hexagonal ordered Ge₀.₂₅Si₀.₇₅ in P6̄m2, +1.5% biaxial strain in the (11-20) plane | PBEsol (remark: without LO-TO splitting) | maximum zone-center phonon frequency (no LO-TO splitting) 483 1/cm [observed: Ge0.25Si0.75 (diamond-type random alloy, Fd-3m): highest zone-centre phonon = 502 cm⁻¹ (film, 300 K, Raman scattering)]
wurtzite lithium bromide | vdW-DF-cx (remark: without LO-TO splitting) | maximum zone-center phonon frequency (no LO-TO splitting) 344 1/cm [observed: LiBr (Fm-3m): highest zone-centre phonon = 170 cm⁻¹ (film, far-infrared transmission)]
α-germanium(II) telluride in R3m, at 4.5 GPa | r2SCAN (remark: without LO-TO splitting) | maximum zone-center phonon frequency (no LO-TO splitting) 140 1/cm [observed: GeTe (rhombohedral, R3m) at ambient pressure: highest zone-centre phonon = 122 cm⁻¹ (A1 mode, Raman)]
trigonal potassium tellurate(IV) in P3̄, -4.5% biaxial strain in the (0001) plane | PBEsol (remark: without LO-TO splitting) | maximum zone-center phonon frequency (no LO-TO splitting) 766 1/cm